GdErB3C2 (Amm2), 1 + 1 superlattice by GGA-PBEsol -> V/N 11.8 Å^3/atom
ordered Al₀.₅Ga₀.₅Te (P4/mmm, tetragonal), 3 + 3 superlattice by SevenNet-0 (machine-learned potential) -> V/N 27.5 Å^3/atom
ordered Ba₀.₅Sr₀.₅Ag₂Pd (Amm2, orthorhombic), 1 + 1 superlattice by PET-OMAD-S (machine-learned potential) -> V/N 22.4 Å^3/atom
BiLuO₂Y (Cmmm, orthorhombic), 1 + 1 superlattice by GGA-PBEsol -> V/N 19.1 Å^3/atom
HfMgPdZr (P4mm, tetragonal) by PET-MAD-S 1.6 (machine-learned potential) -> V/N 20.1 Å^3/atom
ordered Sn₀.₅Ge₀.₅S₂ (I4̄, tetragonal), 1 + 1 superlattice by TPSSh -> V/N 26.6 Å^3/atom
ordered IrRh₂Al₁.₅Ga₁.₅ (Pmmm, orthorhombic), 1 + 1 superlattice by GGA-PBEsol -> V/N 13.4 Å^3/atom
cubic SrF2 (Fm-3m) by r2SCAN+rVV10 -> V/N 16.0 Å^3/atom [experiment: volume 15.54 Å³/atom (diffraction)]
ordered Hf₀.₅Zr₀.₅NiGe₂ (P4mm, tetragonal) by r2SCAN meta-GGA -> V/N 16.0 Å^3/atom
Ag₂AlCl₆FeI₂ (P1, triclinic), 1 + 1 superlattice by r2SCAN meta-GGA -> V/N 31.6 Å^3/atom
Ti2Cd (I4/mmm) by HSE06 hybrid DFT -> V/N 18.2 Å^3/atom [experiment: volume 18.36 Å³/atom (diffraction)]
TaCo3 (I4/mmm) by MACE-MPA-0 (machine-learned potential) -> V/N 12.3 Å^3/atom [experiment: TaCo3 (Pm-3m): volume 12.36 Å³/atom (diffraction)]